{"formula": "Sr4F9", "sg": "I4/mmm", "xc": "DFT (r2SCAN)", "remark": "has imaginary modes; may be too low, without LO-TO splitting", "phonon cutoff frequency [cm^-1]": 356}
{"formula": "FrLaF4", "sg": "Pnma", "xc": "DFT (r2SCAN)", "phonon cutoff frequency [cm^-1]": 407, "maximum longitudinal phonon frequency at the Gamma point [cm^-1]": 407, "average phonon frequency ⟨ω⟩ [cm^-1]": 189, "first-moment Debye temperature [K]": 362, "largest phonon band gap [cm^-1]": 0, "vibrational zero-point energy [meV atom⁻¹]": 35.1}
{"formula": "Sr3ZnIrO6", "sg": "C2/c", "xc": "DFT (r2SCAN)", "remark": "has imaginary modes; may be too low, without LO-TO splitting", "phonon cutoff frequency [cm^-1]": 657}
{"formula": "CsMnBr3", "sg": "P6_3/mmc", "xc": "r2SCAN+U+rVV10", "phonon cutoff frequency [cm^-1]": 224, "average phonon frequency ⟨ω⟩ [cm^-1]": 97, "first-moment Debye temperature [K]": 185, "largest phonon band gap [cm^-1]": 0, "vibrational zero-point energy [meV atom⁻¹]": 18.0, "isochoric specific heat capacity (298 K) [J g⁻¹ K⁻¹]": 0.285}
{"formula": "Ba2YS3", "sg": "C2/m", "xc": "r2SCAN+rVV10", "phonon cutoff frequency [cm^-1]": 264, "average phonon frequency ⟨ω⟩ [cm^-1]": 159, "first-moment Debye temperature [K]": 306, "largest phonon band gap [cm^-1]": 40, "vibrational zero-point energy [meV atom⁻¹]": 29.6, "isochoric specific heat capacity (298 K) [J g⁻¹ K⁻¹]": 0.308}
{"formula": "CuGaSiSe4", "sg": "I-4", "xc": "DFT (r2SCAN)", "phonon cutoff frequency [cm^-1]": 436, "maximum longitudinal phonon frequency at the Gamma point [cm^-1]": 428, "average phonon frequency ⟨ω⟩ [cm^-1]": 182, "first-moment Debye temperature [K]": 348, "largest phonon band gap [cm^-1]": 112, "vibrational zero-point energy [meV atom⁻¹]": 33.8}
{"formula": "Sc3CoC4", "sg": "Immm", "xc": "DFT (r2SCAN)", "phonon cutoff frequency [cm^-1]": 1065, "average phonon frequency ⟨ω⟩ [cm^-1]": 419, "first-moment Debye temperature [K]": 804, "largest phonon band gap [cm^-1]": 283, "vibrational zero-point energy [meV atom⁻¹]": 77.9, "isochoric specific heat capacity (298 K) [J g⁻¹ K⁻¹]": 0.591}
{"formula": "NiRuSbO6", "sg": "P-31c", "xc": "r2SCAN+U", "phonon cutoff frequency [cm^-1]": 695, "average phonon frequency ⟨ω⟩ [cm^-1]": 392, "first-moment Debye temperature [K]": 752, "largest phonon band gap [cm^-1]": 36, "vibrational zero-point energy [meV atom⁻¹]": 72.9, "isochoric specific heat capacity (298 K) [J g⁻¹ K⁻¹]": 0.434}
{"formula": "BaFe(BO3)2", "sg": "P-1", "xc": "r2SCAN+U", "phonon cutoff frequency [cm^-1]": 1348, "maximum longitudinal phonon frequency at the Gamma point [cm^-1]": 1348, "average phonon frequency ⟨ω⟩ [cm^-1]": 483, "first-moment Debye temperature [K]": 927, "largest phonon band gap [cm^-1]": 174, "vibrational zero-point energy [meV atom⁻¹]": 89.8}
{"formula": "KSi", "sg": "I4_1/acd", "xc": "DFT (r2SCAN)", "phonon cutoff frequency [cm^-1]": 487, "average phonon frequency ⟨ω⟩ [cm^-1]": 168, "first-moment Debye temperature [K]": 321, "largest phonon band gap [cm^-1]": 120, "vibrational zero-point energy [meV atom⁻¹]": 31.2, "isochoric specific heat capacity (298 K) [J g⁻¹ K⁻¹]": 0.689}
{"formula": "Ca2AsI", "sg": "R-3m", "xc": "r2SCAN+rVV10", "phonon cutoff frequency [cm^-1]": 259, "maximum longitudinal phonon frequency at the Gamma point [cm^-1]": 259, "average phonon frequency ⟨ω⟩ [cm^-1]": 136, "first-moment Debye temperature [K]": 262, "largest phonon band gap [cm^-1]": 13, "vibrational zero-point energy [meV atom⁻¹]": 25.4}
{"formula": "ordered Ba0.5Ca0.5F", "sg": "R-3m", "xc": "DFT (r2SCAN)", "remark": "may be too low, without LO-TO splitting", "phonon cutoff frequency [cm^-1]": 344}
{"formula": "LiBaP", "sg": "P63/mmc", "xc": "r2SCAN+rVV10", "phonon cutoff frequency [cm^-1]": 398, "maximum longitudinal phonon frequency at the Gamma point [cm^-1]": 398, "average phonon frequency ⟨ω⟩ [cm^-1]": 197, "first-moment Debye temperature [K]": 378, "largest phonon band gap [cm^-1]": 40, "vibrational zero-point energy [meV atom⁻¹]": 36.6}
{"formula": "stannite Cu2CdSnS4", "sg": "I-42m", "xc": "DFT (r2SCAN)", "remark": "may be too low, without LO-TO splitting", "phonon cutoff frequency [cm^-1]": 356}
{"formula": "MgTiO3", "sg": "P-1", "xc": "DFT (r2SCAN)", "phonon cutoff frequency [cm^-1]": 930, "maximum longitudinal phonon frequency at the Gamma point [cm^-1]": 930, "average phonon frequency ⟨ω⟩ [cm^-1]": 410, "first-moment Debye temperature [K]": 786, "largest phonon band gap [cm^-1]": 0, "vibrational zero-point energy [meV atom⁻¹]": 76.2, "lab value": "MgTiO3 (R-3): Debye temperature 687 K (from elastic constants, from the density and sound velocities measured by Liebermann)"}
{"formula": "AgAsSeO6", "sg": "P312", "xc": "DFT (r2SCAN)", "phonon cutoff frequency [cm^-1]": 751, "maximum longitudinal phonon frequency at the Gamma point [cm^-1]": 747, "average phonon frequency ⟨ω⟩ [cm^-1]": 407, "first-moment Debye temperature [K]": 781, "largest phonon band gap [cm^-1]": 20, "vibrational zero-point energy [meV atom⁻¹]": 75.7}
{"formula": "Mn3PdO8", "sg": "R-3m", "xc": "r2SCAN+U+rVV10", "phonon cutoff frequency [cm^-1]": 672, "maximum longitudinal phonon frequency at the Gamma point [cm^-1]": 672, "average phonon frequency ⟨ω⟩ [cm^-1]": 437, "first-moment Debye temperature [K]": 838, "largest phonon band gap [cm^-1]": 0, "vibrational zero-point energy [meV atom⁻¹]": 81.3}
{"formula": "alpha-Na2PtO3", "xc": "DFT (r2SCAN)", "phonon cutoff frequency [cm^-1]": 606, "maximum longitudinal phonon frequency at the Gamma point [cm^-1]": 606, "average phonon frequency ⟨ω⟩ [cm^-1]": 340, "first-moment Debye temperature [K]": 652, "largest phonon band gap [cm^-1]": 61, "vibrational zero-point energy [meV atom⁻¹]": 63.2}
{"formula": "MnThTe3", "sg": "Cmcm", "xc": "r2SCAN+rVV10", "phonon cutoff frequency [cm^-1]": 222, "maximum longitudinal phonon frequency at the Gamma point [cm^-1]": 222, "average phonon frequency ⟨ω⟩ [cm^-1]": 103, "first-moment Debye temperature [K]": 198, "largest phonon band gap [cm^-1]": 39, "vibrational zero-point energy [meV atom⁻¹]": 19.2}
{"formula": "Ir3Si", "sg": "I4/mcm", "xc": "DFT (r2SCAN)", "phonon cutoff frequency [cm^-1]": 455, "average phonon frequency ⟨ω⟩ [cm^-1]": 186, "first-moment Debye temperature [K]": 358, "largest phonon band gap [cm^-1]": 83, "vibrational zero-point energy [meV atom⁻¹]": 34.7, "isochoric specific heat capacity (298 K) [J g⁻¹ K⁻¹]": 0.152}
{"formula": "sulvanite-type Cu3TaSe4", "sg": "P-43m", "xc": "DFT (r2SCAN)", "phonon cutoff frequency [cm^-1]": 284, "maximum longitudinal phonon frequency at the Gamma point [cm^-1]": 284, "average phonon frequency ⟨ω⟩ [cm^-1]": 152, "first-moment Debye temperature [K]": 291, "largest phonon band gap [cm^-1]": 60, "vibrational zero-point energy [meV atom⁻¹]": 28.2}
{"formula": "BaMo3Se3", "sg": "P6_3/m", "xc": "DFT (r2SCAN)", "phonon cutoff frequency [cm^-1]": 290, "average phonon frequency ⟨ω⟩ [cm^-1]": 161, "first-moment Debye temperature [K]": 309, "largest phonon band gap [cm^-1]": 0, "vibrational zero-point energy [meV atom⁻¹]": 29.9, "isochoric specific heat capacity (298 K) [J g⁻¹ K⁻¹]": 0.249}
{"formula": "alpha-ThC2", "xc": "DFT (r2SCAN)", "phonon cutoff frequency [cm^-1]": 1552, "average phonon frequency ⟨ω⟩ [cm^-1]": 412, "first-moment Debye temperature [K]": 790, "largest phonon band gap [cm^-1]": 875, "vibrational zero-point energy [meV atom⁻¹]": 76.6, "isochoric specific heat capacity (298 K) [J g⁻¹ K⁻¹]": 0.218}
{"formula": "Sr2Co(BO3)2", "sg": "C2/m", "xc": "r2SCAN+U", "phonon cutoff frequency [cm^-1]": 1372, "maximum longitudinal phonon frequency at the Gamma point [cm^-1]": 1372, "average phonon frequency ⟨ω⟩ [cm^-1]": 460, "first-moment Debye temperature [K]": 883, "largest phonon band gap [cm^-1]": 230, "vibrational zero-point energy [meV atom⁻¹]": 85.6}
{"formula": "InGeTe3", "sg": "P-31m", "xc": "r2SCAN+rVV10", "phonon cutoff frequency [cm^-1]": 287, "average phonon frequency ⟨ω⟩ [cm^-1]": 115, "first-moment Debye temperature [K]": 221, "largest phonon band gap [cm^-1]": 46, "vibrational zero-point energy [meV atom⁻¹]": 21.4, "isochoric specific heat capacity (298 K) [J g⁻¹ K⁻¹]": 0.211}
{"formula": "CsNaHfO3", "sg": "Cmcm", "xc": "DFT (r2SCAN)", "phonon cutoff frequency [cm^-1]": 744, "maximum longitudinal phonon frequency at the Gamma point [cm^-1]": 744, "average phonon frequency ⟨ω⟩ [cm^-1]": 270, "first-moment Debye temperature [K]": 517, "largest phonon band gap [cm^-1]": 52, "vibrational zero-point energy [meV atom⁻¹]": 50.1}
{"formula": "La3Cu4P4O2", "sg": "I4/mmm", "xc": "DFT (r2SCAN)", "phonon cutoff frequency [cm^-1]": 530, "average phonon frequency ⟨ω⟩ [cm^-1]": 202, "first-moment Debye temperature [K]": 387, "largest phonon band gap [cm^-1]": 22, "vibrational zero-point energy [meV atom⁻¹]": 37.5, "isochoric specific heat capacity (298 K) [J g⁻¹ K⁻¹]": 0.356}
{"formula": "SrGaSn", "sg": "P6_3/mmc", "xc": "DFT (r2SCAN)", "phonon cutoff frequency [cm^-1]": 199, "average phonon frequency ⟨ω⟩ [cm^-1]": 116, "first-moment Debye temperature [K]": 223, "largest phonon band gap [cm^-1]": 17, "vibrational zero-point energy [meV atom⁻¹]": 21.7, "isochoric specific heat capacity (298 K) [J g⁻¹ K⁻¹]": 0.263}
{"formula": "Ag2CdSiS4", "sg": "I-42m", "xc": "DFT (r2SCAN)", "phonon cutoff frequency [cm^-1]": 532, "maximum longitudinal phonon frequency at the Gamma point [cm^-1]": 532, "average phonon frequency ⟨ω⟩ [cm^-1]": 205, "first-moment Debye temperature [K]": 394, "largest phonon band gap [cm^-1]": 85, "vibrational zero-point energy [meV atom⁻¹]": 38.2}
{"formula": "Ba(O2)F3", "sg": "P-1", "xc": "r2SCAN+rVV10", "phonon cutoff frequency [cm^-1]": 1671, "maximum longitudinal phonon frequency at the Gamma point [cm^-1]": 1671, "average phonon frequency ⟨ω⟩ [cm^-1]": 268, "first-moment Debye temperature [K]": 513, "largest phonon band gap [cm^-1]": 1123, "vibrational zero-point energy [meV atom⁻¹]": 49.8}
{"formula": "ZrS2", "sg": "R-3m", "xc": "r2SCAN+rVV10", "phonon cutoff frequency [cm^-1]": 352, "maximum longitudinal phonon frequency at the Gamma point [cm^-1]": 349, "average phonon frequency ⟨ω⟩ [cm^-1]": 218, "first-moment Debye temperature [K]": 417, "largest phonon band gap [cm^-1]": 0, "vibrational zero-point energy [meV atom⁻¹]": 40.5}
{"formula": "RbAuSe", "sg": "Cmcm", "xc": "r2SCAN+rVV10", "phonon cutoff frequency [cm^-1]": 243, "maximum longitudinal phonon frequency at the Gamma point [cm^-1]": 243}